Calculations on Pb5SSe4 in I4/m with PET-OMat-S (machine-learned potential) yield a mean atomic volume of 29.4 Å3/atom.
With r2SCAN+SOC, we obtain for NbAu5 in Cmmm a mean atomic volume of 17.5 Å3/atom.
With GFN1-xTB (tight binding), we obtain for Ge5Si7C4 in Pm a mean atomic volume of 16.8 Å3/atom.
Calculations on CaGe4O9 in C2 (-1% biaxial strain in the (010) plane) with DFT (PBEsol) yield a mean atomic volume of 12.0 Å3/atom.
Experimentally, unstrained Hf3N4 (I-43d) has a volume of 10.75 Å³/atom (diffraction). With DFT (PBEsol), we obtain for cubic trihafnium tetranitride in I-43d (-3% biaxial strain in the (110) plane) a mean atomic volume of 10.1 Å3/atom.
Calculations on YScN2 in C2 (-1% biaxial strain in the (010) plane) with DFT (PBEsol) yield a mean atomic volume of 12.6 Å3/atom.
With rVV10, we obtain for CSe2 (carbon diselenide) in P4_2/mnm (at 1.5 GPa) a mean atomic volume of 25.9 Å3/atom.
Calculations on Ti5CuNi2 in P4/mmm with EAM (force field) yield a mean atomic volume of 15.3 Å3/atom.
With PET-OMat-S (machine-learned potential), we obtain for TiP-type HfAs in P63/mmc (+3% biaxial strain in the (0001) plane) a mean atomic volume of 20.6 Å3/atom.
Calculations on Cu2CdSiSe2Te2 in Fmm2 (-2.25% biaxial strain in the (100) plane) with DFT (PBEsol) yield a mean atomic volume of 24.0 Å3/atom.
Calculations on V5W2Cr in I4/mmm (at 3 GPa) with SevenNet-0 (machine-learned potential) yield a mean atomic volume of 13.5 Å3/atom.
Calculations on V2Cr3 in I4/mmm (-2% biaxial strain in the (001) plane) with PET-OMat-S (machine-learned potential) yield a mean atomic volume of 11.9 Å3/atom.
With r2SCAN+D3(BJ), we obtain for La2Sc4Bi2S in Cm a mean atomic volume of 26.6 Å3/atom.
With MACE-MPA-0 (machine-learned potential), we obtain for GaAlSb2 in Cm a mean atomic volume of 24.0 Å3/atom.
With hybrid DFT (HSE06), we obtain for Y2CoIr2Au in C2/m a mean atomic volume of 18.1 Å3/atom.
With DFT (PBEsol), we obtain for Fe10CoPd in C2/m (+1% uniaxial strain along [010]) a mean atomic volume of 11.5 Å3/atom.
Calculations on SiGe4C3 in I-42m (+1.5% biaxial strain in the (100) plane) with rSCAN yield a mean atomic volume of 14.3 Å3/atom.
In the lab, NbCr2 (Fd-3m) at ambient pressure shows a volume of 14.13 Å³/atom (diffraction). With DFT (r2SCAN), we obtain for C15 NbCr2 in Fd-3m (at 3 GPa) a mean atomic volume of 13.5 Å3/atom.
With DFT (r2SCAN), we obtain for WTeO6 in P6/mmm (+2.4% biaxial strain in the (11-20) plane) a mean atomic volume of 15.2 Å3/atom.
Calculations on Nb8Ru in I4/mmm (-0.5% uniaxial strain along [100]) with PET-MAD-S 1.6 (machine-learned potential) yield a mean atomic volume of 17.6 Å3/atom.
With DFT (r2SCAN), we obtain for Rh3Al3Si in R-3m a mean atomic volume of 14.4 Å3/atom.
Calculations on Co2B3 in P6_3/mmc with hybrid DFT (HSE06) yield a mean atomic volume of 7.8 Å3/atom.
With DFT (PBEsol), we obtain for Sc3BiTe5Se in P2_1/m a mean atomic volume of 28.7 Å3/atom.
With rVV10, we obtain for C8H32N4O16P4 in I-4 (at 1 GPa) a mean atomic volume of 8.5 Å3/atom.
With DFT (PBEsol), we obtain for PtPd2Mg in P4/mmm a mean atomic volume of 14.9 Å3/atom.
Calculations on CaAgZnSi2 in C2 with SevenNet-l3i5 (machine-learned potential) yield a mean atomic volume of 18.7 Å3/atom.
With DFT (PBEsol), we obtain for Ca8Pd in Fm-3m a mean atomic volume of 37.7 Å3/atom.
With DFT (r2SCAN), we obtain for Cd3HgSe4 in R3m a mean atomic volume of 29.1 Å3/atom.
With DFT (PBEsol), we obtain for MgCd2Hg2Te5 in I-4m2 (+1% uniaxial strain along [001]) a mean atomic volume of 34.4 Å3/atom.
With DFT (r2SCAN), we obtain for TiNiSi-type TiPtGe (-1.5% biaxial strain in the (001) plane) a mean atomic volume of 15.3 Å3/atom.
Calculations on MgCu2SnTe4 in I-42m with r2SCANh yield a mean atomic volume of 29.8 Å3/atom.
Calculations on RuS4 in C2/c with r2SCAN+D3(BJ) yield a mean atomic volume of 21.9 Å3/atom.